1. ScCo4Sn4Ge2 (I-42m): DFT-r2SCAN magnetisation 0.067 T, spin polarisation at Fermi level 13 %
2. orthorhombic H5 Os1 Y1 (Cmcm, no. 63): r2SCAN with spin–orbit coupling valence spin splitting 0.00 meV, valence spin splitting coefficient α 0.00 eV Å, conduction spin splitting 0.00 meV, conduction spin splitting coefficient α 0.00 eV Å
3. monoclinic Ag2 Ga3 Mg2 (C2/m, no. 12): DFT-r2SCAN mean Bader charge (Mg) 1.55 e, mean Bader charge (Ag) -1.10 e, mean Bader charge (Ga) -0.30 e
4. trigonal tungsten sulfoselenide (P3̄m1, no. 164): r2SCAN+rVV10 electron effective mass 0.44 electron masses
5. V2CoGa (Immm): DFT-r2SCAN nearest neighbours (V–Co) 2.52 Å, nearest neighbours (Co–Ga) 2.57 Å
6. monoclinic Co1 Ni1 Sn2 (P2/m, no. 10): DFT-r2SCAN formation energy -0.07 eV per atom
7. monoclinic Cs2 Mo1 O2 S2 (P2₁/c, no. 14): r2SCAN+rVV10 shifted to the HSE06 gap onset of direct absorption at 1 per μm 3.48 eV, calculated onset above band gap 0.14 eV, onset of direct absorption at 10 per μm 3.54 eV, direct absorption at 589 nm 0.00 per μm, efficiency of an ideal solar cell 0.5 μm thick by direct absorption 1.4 %
8. rhombohedral sodium hexanitrorhodate(III) (R3̄m, no. 166): DFT-r2SCAN gap slope with pressure -22.1 meV/GPa, calculated gap slope with log volume 0.82 eV, calculated least direct gap slope with log volume 0.79 eV, hydrostatic bulk modulus 37.2 GPa
9. Zr2Ni (C2/m): DFT-r2SCAN volume 18.8 Å³ per atom; vs lab value: Zr2Ni (I4/mcm): volume 18.32 Å³/atom (diffraction)
10. RbLi4NbO5 (P-1): DFT-r2SCAN mean Bader basin volume (Rb) 22.6 Å³, mean Bader basin volume (Li) 2.9 Å³, mean Bader basin volume (Nb) 9.4 Å³, mean Bader basin volume (O) 15.7 Å³
11. rhombohedral In1 K4 La3 O8 (R3̄m, no. 166): r2SCAN shifted to the HSE06 gap refractive index at 589 nm (across c) 1.93, refractive index at 589 nm (along c) 1.83
12. ScWMo2 (Imm2): DFT-r2SCAN interband ε2 (0.5 eV) 74, interband ε2 (0.75 eV) 50, interband ε2 (1 eV) 45, interband ε2 (1.25 eV) 38, interband ε2 (1.5 eV) 37, interband ε2 (2 eV) 30
13. tetragonal Cu2 Gd1 La1 O2 Te2 (P4mm, no. 99): r2SCAN shifted to the HSE06 gap refractive index at 589 nm (across c) 3.15, refractive index at 589 nm (along c) 3.03
14. orthorhombic Bi2 Ga1 In4 (Cmmm, no. 65): r2SCAN+rVV10 nearest neighbours (In–In) 3.12 Å, nearest neighbours (In–Ga) 3.22 Å, nearest neighbours (Ga–Bi) 3.27 Å
15. monoclinic Ir3 Zn22 (C2/m, no. 12): DFT-r2SCAN calculated band gap with spin-orbit coupling 0.00 eV
16. monoclinic Mg3 Pt1 Sr1 (P2₁/m, no. 11): DFT-r2SCAN unscreened plasma energy of free electrons 4.24 eV, least unscreened plasma energy over polarisations 3.70 eV, lowest plasmon 8.73 eV, plasmonic quality −ε1/ε2 at 633 nm 1.0, sunlight absorbed by an opaque piece 27 %, daylight through a 10 nm film 37 %